MS0 gives a tin monosulfide(1 0 0) slab (I4/m) (film 16.6 angstroms in thickness) an electron affinity of 3.8 eV. Experiment gives SnS (orthorhombic (GeS-type, Pnma)) an electron affinity of 3.78 eV ((100) face, photoemission plus optical absorption). HSE06 gives the point defect Al_Sn (next to 4 S and 2 Se) in ordered PbSnS₁.₅Se₀.₅ (Pm) (site fraction 1/8) a theoretical largest gap near EF of 0.293 eV and a theoretical energy gap between occupied and unoccupied states of 0.000 eV. PBEsol gives Ti substituting for Ag in AgAlS2 (P3m1) (1 in 9) a theoretical largest gap near EF of 1.283 eV and a theoretical energy gap between occupied and unoccupied states of 0.000 eV. Experiment gives undoped AgAlS2 (chalcopyrite, I-42d) a band gap of 3.13 eV. MACE-MPA-0 (machine-learned potential) predicts that TaNi7As2 (I4/mmm) has a shear modulus (VRH average) of 57.51 GPa, a Hill Young's modulus EH of 155.8 GPa, a c11 of 242.7 GPa, a c12 of 151.1 GPa, a c13 of 152.6 GPa and a c33 of 211.1 GPa. PET-OMat-S (machine-learned potential) predicts that a TiFe₂Rh(1 1 0) slab (F-43m) (film 6.2 angstroms in thickness) has a surface energy of 2.1 J/m2. r2SCAN predicts that Ti₄Nb₄Mo₇Pb (Immm) (near pair) (remark: doubtful) has a pair interaction energy E_int (negative values indicate attraction) of -0.017 eV. vdW-DF2 gives MgSnGe₂O₆ (R3) a shear modulus (VRH average) of 34.67 GPa, a Hill Young's modulus EH of 84.75 GPa, a c11 of 210.3 GPa, a c12 of 71.56 GPa, a c13 of 8.18 GPa and a c33 of 36.33 GPa. r2SCAN+D3(BJ) gives TiNbSe (P4/nmm) a formation energy per atom of -0.9 eV/atom. PBEsol predicts that a neutral Pt vacancy in Sc3PtC (Imma) (30-atom cell) has a density of electronic states g(E) within roughly 0.4 eV on either side of the Fermi level of 0.865 states/eV per atom. PET-OMAD-S (machine-learned potential) predicts that Cd5HgTe6 (P31m) has a polycrystalline transverse sound velocity of 1.432 km/s and a θD^el of 147.7 K. HSE06 predicts that a Zr₂Sb(1 0 0) slab (I4/mmm) (film 4.1 angstroms in thickness) has a WF of 3.6 eV. HSEsol gives an atomically thin sheet of ZrTi₂SnSe₈ an electron affinity of 5.6 eV. r2SCAN gives the (100) surface of CePdAl3 (I4mm) (8.5 Å film) a density of electronic states g(E) within roughly 0.2 eV on either side of the Fermi level of 1.668 states/eV per atom. BEEF-vdW predicts that the neutral point defect V_In (12-fold site) in Y₅RuIn₄ (P4/mmm) (40-site supercell) has a density of electronic states g(E) within roughly 0.4 eV on either side of the Fermi level of 0.651 states/eV per atom. LDA gives a dichromium boride(1 0 1) slab (I4/mcm) (film 11.4 angstroms in thickness) a density of electronic states g(E) within roughly 0.2 eV on either side of the Fermi level of 0.981 states/eV per atom. optB86b-vdW gives a Pb₃SSe₂(11-20) slab (P-3m1) (film 8.5 angstroms in thickness) an electron affinity of 3.6 eV.